Calculated properties

crystal & space group & case & theory & remark & result & experiment \\
\hline
Sc3Al3N2O6 & C2/m & Y substituting for Sc (4-fold site), 1 in 6 & AM05 & - & calculated widest DOS gap near the Fermi level EF 2.797 eV; calculated energy separation between the highest filled and lowest empty states 2.797 eV & - \\
Al2Sc & #194 & tantalum atom occupying a scandium lattice site (Ta_Sc), 1 in 12 & r2SCAN & - & unit-cell parameter a 5.301 Å; c 8.731 Å; average nearest-neighbor distance at the 16-coordinate dopant site 3.111 Å; relative change in volume per atom -1.448 % & - \\
Pd7SnTe8 & #8 & far pair & PBEsol & - & electronic DOS in a window of about ±0.4 eV centered on the Fermi energy 0.530 states/eV per atom & - \\
Sc2Y3 & #15 & - & N12 & - & electronic DOS in a window of about ±0.2 eV centered on the Fermi energy 1.922 states/eV per atom & - \\
IrPZr2 & #11 & - & LDA & - & electronic DOS in a window of about ±0.2 eV centered on the Fermi energy 0.730 states/eV per atom & - \\
Al5Ru6Ti & #12 & indium atom occupying an aluminum lattice site (In_Al) (site 1 of 3), 1 in 15 & LDA & - & electronic DOS in a window of about ±0.4 eV centered on the Fermi energy 0.764 states/eV per atom & - \\
AgAu2GaSc4(11-20) slab & #166 & 11.9 Å film & HSE06 & doubtful: it includes the strain energy of another functional's geometry & surface formation energy 1.22 J/m² & - \\
Bi2SSe2 & Pnma & (001) surface, 5.8 Å film & HISS & doubtful: it includes the strain energy of another functional's geometry & surface formation energy 0.32 J/m² & - \\
B20 FeGe & #198 & - & r2SCAN+rVV10 & - & magnetic moment per atom 1.00 Bohr magnetons per atom & saturation moment per atom 0.5 μB (cubic B20) \\
MoPd2(110) slab & #63 & 8.3 Å film & SOGGA & doubtful: it includes the strain energy of another functional's geometry & surface formation energy 3.10 J/m² & - \\
ScInAl2N4 & C2/m & (010) surface, 4.6 Å film & r2SCAN & - & surface formation energy 2.72 J/m² & - \\
SSe2Sn2Te & #12 & antimony atom occupying a tellurium lattice site (Sb_Te), 1 in 4 & PBEsol & - & substitutional energy 0.87 eV & - \\
LaCo2AsN & Cmcm & (100) surface, 5.6 Å film & r2SCAN & - & surface formation energy 1.62 J/m² & - \\
HfIn2 & #65 & - & PBEsol & - & enthalpy of formation -0.20 eV/atom & - \\
Al3CoMg2 & #194 & neutral vacant aluminum site (Va_Al), 36-atom cell & r2SCAN & - & average outward movement of the atoms coordinating the defect site -0.005 Å; displacement d_max of the most displaced host atom 0.233 Å & - \\
Mg3SeTe2(010) slab & #9 & 20.0 Å film & mTASK & - & E_vac − E_VBM 6.14 eV & - \\
Al2Ga2N2PSb & #38 & - & HSE06 & doubtful: it includes the strain energy of another functional's geometry & mixing enthalpy with respect to Amm2 Ga4N2PSb and Amm2 Al4N2PSb 7.135 meV per atom & - \\
S6TeZn7 & #8 & - & HSE06 & - & calculated widest DOS gap near the Fermi level EF 2.012 eV; calculated energy separation between the highest filled and lowest empty states 2.012 eV & - \\
InGaSe2 & Imm2 & - & r2SCAN+D3(BJ) & - & enthalpy of formation -0.65 eV/atom & - \\
TiCo4Cu & F-43m & - & PET-OMat-S (machine-learned potential) & - & V/N 12.0 Å³/atom & - \\
MoTe8TiW2 & #1 & neutral vacant tungsten site (Va_W), 24-atom cell, from the pure elements & HSE06 & doubtful: it includes the strain energy of another functional's geometry & E_f 3.01 eV & - \\
SrAg8Ga4 & C2/m & - & PBEsol & - & electronic DOS in a window of about ±0.4 eV centered on the Fermi energy 0.307 states/eV per atom & - \\
AgAlCdTe3(010) slab & #8 & 4.4 Å film & HSE06 & - & CBM depth below vacuum 3.00 eV & - \\
Cu2GeS3 & Cmc21 & (100) surface, 11.0 Å film & HISS & doubtful: it includes the strain energy of another functional's geometry & surface formation energy 0.23 J/m² & - \\
In4ScY3(110) slab & #123 & 12.9 Å film & HSE12s & - & calculated Eg 0.00 eV & - \\
ordered GaTe0.5S0.5 & #186 & sheet, 4 layers & rVV10 & - & energy of cleavage 0.37 J/m² & - \\
Fe4GaZn(110) slab & #12 & 3.5 Å film & HSE06 & - & magnetic moment per atom 2.13 Bohr magnetons per atom & - \\
Pb5S2SeTe2 & #5 & arsenic atom occupying a sulfur lattice site (As_S) (site 1 of 2), 1 in 6 & LAK & - & calculated widest DOS gap near the Fermi level EF 0.867 eV; calculated energy separation between the highest filled and lowest empty states 0.000 eV & - \\
Ag2Cu3 & R-3m & - & EAM (force field) & without LO-TO splitting & maximum zone-center phonon frequency (no LO-TO splitting) 251 cm-1 & - \\
Cu2MgS2SiTe2 & #42 & - & LAK & doubtful: it includes the strain energy of another functional's geometry & enthalpy of formation -0.55 eV/atom & - \\
Al5Mo & #182 & lithium atom occupying an aluminum lattice site (Li_Al) (site 2 of 3), 2.5% Li & r2SCAN & - & electronic DOS in a window of about ±0.4 eV centered on the Fermi energy 0.208 states/eV per atom & - \\
Ni4PdSc & #216 & zirconium atom occupying a scandium lattice site (Zr_Sc), 1 in 4 & PBEsol & - & electronic DOS in a window of about ±0.4 eV centered on the Fermi energy 1.236 states/eV per atom & - \\